Computed values

Q: What does r2SCAN+D3 give for orthorhombic NbNS [Pmmn]?
A: The density is 4.48 g/cm³.

Task: estimate the r2SCAN result for HoRu2Si2 [I4/mmm].
Answer: volume 16 Å³ per atom
In the lab, it shows a volume of 16.37 Å³/atom (diffraction).

Task: estimate the r2SCAN result for K2COS2·2H2O [P1].
Answer: density 1.87 g/cm³, energy above competing phases 52 meV/atom and cohesive energy 3.82 eV/atom

Q: What does r2SCAN give for glaserite-type Cs<sub>3</sub>NaMo<sub>2</sub>O<sub>8</sub>?
A: The volume is 20 Å³ per atom.

Task: estimate the r2SCAN+rVV10 result for InRhO3 [Pnma].
Answer: volume 11 Å³ per atom

Task: estimate the r2SCAN result for triclinic CaO<sub>4</sub>H<sub>4</sub>(O<sub>2</sub>) [P-1].
Answer: density 2.29 g/cm³, energy above competing phases 279 meV/atom and cohesive energy 3.52 eV/atom
In the lab, CaO4H4(O2) (α, monoclinic) shows a density of 2.553 g/cm³ (X-ray density).

Task: estimate the r2SCAN result for tetragonal Li<sub>6</sub>ZnO<sub>4</sub> [P4<sub>2</sub>/nmc].
Answer: volume 9 Å³ per atom

Q: What does r2SCAN+U give for trigonal Cu<sub>3</sub>MnO<sub>6</sub> [P-3m1]?
A: The net moment is 0.4 μB per atom.

Task: estimate the HSE06 result for monoclinic Ba<sub>2</sub>HfTiS<sub>6</sub> [Cm].
Answer: theoretical band gap 0.9 eV

Q: What does r2SCAN give for tetragonal Ra<sub>2</sub>Mn<sub>2</sub>O<sub>5</sub> [I4/mmm]?
A: The energy of formation is -2.4 eV per atom.

Q: What does HSE06 give for defect chalcopyrite mercury gallium selenide [I-4]?
A: The theoretical least direct gap is 1.86 eV.
As measured, it has a smallest direct gap of 1.95 eV (thiogallate, 300 K, optical).

Task: estimate the PBE result for hexagonal LaPdP [P6<sub>3</sub>/mmc].
Answer: net moment 0.0 μB per atom

Task: estimate the r2SCAN result for cubic LaNiAs [P2<sub>1</sub>3].
Answer: net moment 0.0 μB per atom

Task: estimate the HSE06 result for trigonal BaOs<sub>2</sub>O<sub>6</sub> [P-31m].
Answer: volume 15 Å³ per atom

Task: estimate the r2SCAN result for monoclinic Rb(HF)F·H<sub>2</sub>O [Pc].
Answer: electronic permittivity by r2SCAN 2.01

Task: estimate the r2SCAN+U result for orthorhombic Li<sub>2</sub>Sr<sub>3</sub>Fe<sub>4</sub>O<sub>11</sub> [Cmmm].
Answer: energy of formation -2.2 eV per atom

Task: estimate the r2SCAN result for tetragonal GdOCl (gadolinium oxychloride) [P4/nmm].
Answer: density 6.62 g/cm³, energy above competing phases -155 meV/atom and cohesive energy 6.10 eV/atom

Task: estimate the HSE06 result for monoclinic BaAl<sub>2</sub>Se<sub>2</sub>S<sub>2</sub> [C2].
Answer: density 3.56 g/cm³ and energy above competing phases 16 meV/atom

Q: What does r2SCAN give for PuOCl [P4/nmm]?
A: The largest atomic moment is 4.39 μB and the lead of parallel spins over the best other order is 2 meV per magnetic atom.

Task: estimate the r2SCAN+U result for ramsdellite manganese dioxide.
Answer: shear modulus 83 GPa and Young's modulus 211 GPa

Q: What does r2SCAN give for IrVO4 [Pmmm]?
A: The volume is 10 Å³ per atom.

Q: What does HSE06 give for monoclinic K<sub>2</sub>BaO<sub>2</sub> [Cc]?
A: The theoretical least direct gap is 3.16 eV, the density is 3.63 g/cm³ and the energy above competing phases is 36 meV/atom.

Task: estimate the r2SCAN result for rhombohedral Li<sub>4</sub>Ni<sub>3</sub>ScO<sub>8</sub> [R-3m].
Answer: net moment 0.2 μB per atom

Task: estimate the r2SCAN+rVV10 result for monoclinic K<sub>2</sub>FeAuCl<sub>6</sub> [P2<sub>1</sub>/c].
Answer: largest atomic moment 3.94 μB, magnetisation 0.00 T and lead of parallel spins over the best other order -9 meV per magnetic atom